Calculated properties

monoclinic MnFe$_{3}$Ni$_{2}$ intermetallic in C2/m by PBEsol (remark: doubtful) => bulk modulus B 200 GPa
CsAuTe in Pmma, (001) surface, 21.8 Å film by PBEsol => calculated minimum direct energy gap 1.089 eV
tetragonal Ba$_{2}$Ag$_{6}$As$_{5}$ (barium silver arsenide) in I4/mmm, neutral missing As atom (site 1 of 3), 26-site supercell by r2SCAN => electronic DOS in a window of about ±0.4 eV centered on the Fermi energy 0.264 states/eV per atom
monoclinic VNi$_{2}$Ge (vanadium nickel germanide) in P2$_{1}$/m by PBEsol => Debye temperature Θ$_{D}$ from the average sound velocity 330.7 K
tetragonal La$_{2}$VIr$_{4}$Si$_{3}$ (lanthanum vanadium iridium silicide) in P$\bar{4}$m2, Ga substituting for Si (5-fold site), 1 of 9 replaced by HSE06 (remark: doubtful) => ΔE$_{sub}$ 0.95 eV
brannerite-type ZnV$_{2}$O$_{6}$ by MN12-SX => calculated band-gap energy 3.80 eV [measured: band gap 2.09 eV (powder, diffuse reflectance)]
Ir3Zn in I4/mmm, (100) surface, 3.8 Å film by HSE06 => electronic DOS in a window of about ±0.2 eV centered on the Fermi energy 0.604 states/eV per atom
monoclinic CsAgAu$_{2}$Se$_{2}$ (cesium silver gold selenide) in C2/m by N12-SX => calculated widest band gap in the vicinity of the Fermi level 2.163 eV, calculated energy gap between occupied and unoccupied states 2.163 eV
Ti2TaCo3 in P4/mmm, Hf substituting for Ti, 1 in 8 by r2SCAN (remark: doubtful: it relaxed to a cell whose proportions differ from the given one's by over 8%) => electronic DOS in a window of about ±0.4 eV centered on the Fermi energy 0.596 states/eV per atom, degree of spin polarisation around E$_{F}$ 65.46 %, M$_{tot}$ per cell 14.9 μB, largest local magnetic moment (spin contribution) 1.559 μB
trigonal CoC$_{6}$N$_{6}$H$_{3}$ in P$\bar{3}$1m, neutral missing H atom, 32-site supercell by HSE06 => calculated widest band gap in the vicinity of the Fermi level 5.367 eV, calculated energy gap between occupied and unoccupied states 0.526 eV, M$_{tot}$ per cell 1 μB
GaAl4As2Sb3 in Cm, (010) surface, 6.3 Å film by r2SCAN+rVV10 (remark: doubtful: it includes the strain energy of another functional's geometry) => γ$_{surf}$ 0.83 J m⁻²
SbP3S6 in Pmc21 by TM (remark: doubtful: it includes the strain energy of another functional's geometry) => excess enthalpy over a mechanical mixture of Pnma Sb$_{2}$S$_{3}$ and Pnma P$_{2}$S$_{3}$ 28.41 meV per atom